Computed values

formula & space group & theory & volume [Å³ per atom] & experimental value \\
\hline
L12 In$_{3}$Yb & - & optB88-vdW & 25.1 & volume = 24.60 Å³/atom (diffraction) \\
Be$_{3}$Mn$_{4}$O$_{12}$SSi$_{3}$ & No. 218 & r2SCANh & 12.2 & volume = 12.14 Å³/atom (diffraction) \\